Simulation summary

ZnBaAs2O5 in P3221
functional: r2SCAN
V/N: 16 Å³/atom

FeIr in P-6m2
functional: r2SCAN
magnetisation μ_0M computed with the r²SCAN functional: 0.00 T

CaLa2MoO6 in P21/c
functional: r2SCAN
shear modulus μ: 56 GPa
Young's modulus: 150 GPa

Be3HgO4 in P-62c
functional: r2SCAN+rVV10
V/N: 10 Å³/atom

K6Be4O(CO3)6 in R-3
functional: r2SCAN
net magnetic moment μ: 0.0 Bohr magnetons per atom

Zn2Ru4Mn2Mo2TiSb in I4/mmm, double counting: fixed, bands: pbesol, kelvin: 600
functional: PBEsol+DMFT at 600 K with a fixed double counting
spectral weight on magnetic ions normalised to the total at the poorer edge of the DMFT energy gap, assigned 0 if there is no gap or a broad band sets it: 0.00 %

Ca3AsN in Pnma
functional: r2SCAN
V/N: 21 Å³/atom
measured: volume = 21.54 Å³/atom (diffraction)

stannite-type SnMgCu2S4 (001)
functional: r2SCAN+rVV10
remark: may be polar
surface energy σ: 1.2 J m-2